Calculated properties

| compound | symmetry | system | functional | remark | result | experiment |
|---|---|---|---|---|---|---|
| In<sub>2</sub>Ga<sub>2</sub>NAs<sub>3</sub> | Pm, no. 6 | -0.5% biaxial strain parallel to (100) | DFT-PBEsol | - | longest distance from In to its first shell of neighbours 2.210 Å; strain normal to the (100) plane 0.277 % | - |
| rutile vanadium dioxide | - | +2% [100] uniaxial strain, lateral dimensions fixed | DFT (LDA) | - | density of states within about 0.2 eV of the Fermi level 0.681 states/eV per atom; spin polarisation near the Fermi level 46.09 %; largest spin moment on one atom 0.841 μB | - |
| LiMg<sub>6</sub>CrO<sub>8</sub> | P4/mmm, no. 123 | - | mBJ | - | net magnetic moment 0.19 μB per atom | - |
| CdZn2O3 | Cm | +0.75% uniaxial strain along [100] | HSE06@PBE | - | computed smallest direct gap 1.750 eV | - |
| KScTi2O6 | I-42m | - | DFT-PBEsol | - | volume 10.9 Å³ per atom | - |
| Mn<sub>3</sub>Al<sub>2</sub>VO<sub>8</sub> | C2/m, no. 12 | - | PBE+U | - | formation energy -2.55 eV per atom | - |
| CaMnFeP<sub>2</sub> | I-4m2, no. 119 | - | AM05 | doubtful: it includes the strain energy of another functional's geometry | formation energy -0.89 eV per atom | - |
| CoCu<sub>2</sub> | P-3m1, no. 164 | - | DFT-PBEsol | - | density of states within about 0.2 eV of the Fermi level 0.779 states/eV per atom; mean Fermi velocity 3.836 10⁵ m/s; spin polarisation near the Fermi level -55.28 %; largest spin moment on one atom 1.461 μB | - |
| ordered Mg<sub>0.5</sub>Hg<sub>0.5</sub>F<sub>2</sub> | Cmmm, no. 65 | +0.8% biaxial strain parallel to (100) | WC | - | computed band gap 1.98 eV | - |
| InGaPSb | Pmm2, no. 25 | -0.8% biaxial strain parallel to (001) | DFT-PBE | - | lowest optical phonon at the zone centre (negative if imaginary) 53.92 cm⁻¹ | - |
| Na<sub>2</sub>TaNbO<sub>6</sub> | R3, no. 146 | +0.75% biaxial strain parallel to (0001) | PET-OMat-S (machine-learned potential) | - | energy relative to the unstrained cell 1.292 meV/atom; mean in-plane stress, positive in tension 2.021 GPa | - |
| SnPb<sub>3</sub>SSe<sub>2</sub>Te | Fmm2, no. 42 | - | DFT-PBEsol | - | density 7.714 g/cm³; mean distance to the nearest neighbour 2.976 Å; lattice constant a 8.611 Å; lattice constant b 12.26 Å; lattice constant c 17.26 Å | - |
| In<sub>3</sub>N<sub>2</sub>Sb | I-4m2, no. 119 | - | MACE-MPA-0 (machine-learned potential) | - | bulk modulus 67 GPa | - |
| 4H-zinc(II) sulfide | - | - | DFT-PBE | - | computed band gap 2.00 eV | band gap = 3.85 eV (4H) |
| kyawthuite (bismuth antimonate) | C2/c, no. 15 | -1% biaxial strain parallel to (001) | DFT-PBEsol | without LO-TO splitting | highest zone-center phonon frequency 756 cm⁻¹ | unstrained BiSbO4 (C2/c): highest zone-centre phonon = 783 cm⁻¹ (powder, Raman) |
| Y2AlN3 | P63mc | on the lattice of In2AlN3 | PBE0@PBE | - | computed smallest direct gap 4.722 eV | - |
| Pt<sub>2</sub>CoIrSi<sub>8</sub> | R3m, no. 160 | - | PW91 | - | density of states within about 0.4 eV of the Fermi level 0.217 states/eV per atom | - |
| Ga<sub>2</sub>Al<sub>2</sub>SbAs<sub>3</sub> | Cm, no. 8 | - | GFN1-xTB (tight binding) | - | volume 23.9 Å³ per atom | - |
| NaFeSn<sub>2</sub>O<sub>6</sub> | C2/c, no. 15 | -0.8% biaxial strain parallel to (001) | DFT-PBEsol | not the ground state; doubtful | hole mass (harmonic mean over directions) 1.812 m_e | - |
| ThCu<sub>2</sub> | P6/mmm, no. 191 | - | r2SCAN+rVV10 | - | volume 18.9 Å³ per atom | volume = 19.29 Å³/atom (diffraction) |
| LuNbO<sub>4</sub> (lutetium niobate) | P-4m2, no. 115 | under an applied pressure of 8 GPa | DFT-PBEsol | - | volume 10.6 Å³ per atom | - |
| Hf2N2S | P63/mmc | - | PET-OMAD-S (machine-learned potential) | - | elastic constant C44 77.21 GPa; Poisson's ratio (Hill average) 0.310; longitudinal speed of sound in a polycrystal 5.263 km/s; transverse speed of sound in a polycrystal 2.760 km/s; elastic Debye temperature 382.3 K | - |
| hexagonal Li3P | P63/mmc | +1% biaxial strain in the (11-20) plane | GW (G0W0@PBE) | - | computed smallest direct gap 2.921 eV | - |
| ordered InP<sub>0.25</sub>As<sub>0.75</sub> | P3m1, no. 156 | - | GFN1-xTB (tight binding) | - | lowest optical phonon at the zone centre (negative if imaginary) 17.47 cm⁻¹ | - |
| Ti<sub>2</sub>CN | R-3m, no. 166 | - | DFT-PBE | - | density of states within about 0.2 eV of the Fermi level 0.339 states/eV per atom; mean Fermi velocity 5.886 10⁵ m/s | - |
| 2H-tungsten diselenide | P6<sub>3</sub>/mmc, no. 194 | -2.4% biaxial strain parallel to (0001) | PBE0@PBE | - | computed smallest direct gap 2.921 eV | WSe2 (P63/mmc): smallest direct gap = 1.69 eV (as the energy of the A exciton, extrapolated to 0 K, by reflectance contrast spectroscopy, on a flake 20 nm thick) |
| Fe<sub>2</sub>PtNi | Pmmm, no. 47 | +4.5% biaxial strain parallel to (010) | DFT-PBEsol | - | density of states within about 0.2 eV of the Fermi level 0.802 states/eV per atom; mean Fermi velocity 3.197 10⁵ m/s; spin polarisation near the Fermi level -60.37 %; largest spin moment on one atom 2.780 μB; energy relative to the unstrained cell 37.84 meV/atom; mean in-plane stress, positive in tension 9.550 GPa | - |
| Pb<sub>7</sub>Si | P3m1, no. 156 | - | r2SCAN+D3(BJ) | - | density of states within about 0.2 eV of the Fermi level 0.308 states/eV per atom | - |
| NaMgSb | P4/nmm, no. 129 | -1.2% biaxial strain parallel to (001) | PBE0@PBE | - | computed band gap 2.21 eV | - |
| BiTeCl | P63mc | +0.75% uniaxial strain along [0001] | r2SCAN+D3(BJ) | - | mean transverse strain -0.122 % | - |
| BeCd<sub>2</sub>ZnSe<sub>4</sub> | Pm, no. 6 | +0.75% biaxial strain parallel to (100) | DFT-PBE | - | lattice constant a 6.796 Å; lattice constant b 4.119 Å; lattice constant c 7.140 Å; density 5.110 g/cm³; mean distance to the nearest neighbour 2.423 Å; shortest distance from Cd to its first shell of neighbours 2.613 Å | - |
| MnFe2CoPd2 | P2/m | - | PET-OMat-S (machine-learned potential) | - | volume 13.5 Å³ per atom | - |